How well do first-principles methods describe C12H14N2S6 (P-1)?

Volume: calculated: r2SCAN+rVV10 11.07 Å³/atom | expt.: 11.54 Å³/atom (150 K, diffraction)